compound, space group, observed, theory, volume [Å³/atom]
Zr3NbW2N6, "Cm, #8", -, GGA-PBEsol, 11.2
PbSnO2, "P4mm, #99", -, rev-vdW-DF2, 19.0
Sc2TaNbRu4Si4, "Pm, #6", -, PET-OMat-S (machine-learned potential), 15.5
Fe2PtNi, "Pmmm, #47", -, PET-OMat-S (machine-learned potential), 12.7
Ge2SiN4, "R3m, #160", -, GGA-PBEsol, 9.4
GaAl2B5N8, Pm, -, GGA-PBEsol, 7.7
Mg2HgZnO4, "Amm2, #38", -, r²SCAN, 13.7
Ca2F3Cl, "R3m, #160", -, GGA-PBE, 17.4
Ca6As2I2ClBr3, "P-4m2, #115", -, SevenNet-l3i5 (machine-learned potential), 31.5
Cd2Zn6SeS5Te2, "Cmm2, #35", -, GGA-PBE, 24.2
cubic double perovskite Ba2CaMoO6, -, volume = 14.71 Å³/atom (diffraction), SevenNet-l3i5 (machine-learned potential), 15.4
NaLiNb2O6, R3, -, GGA-PBEsol, 11.3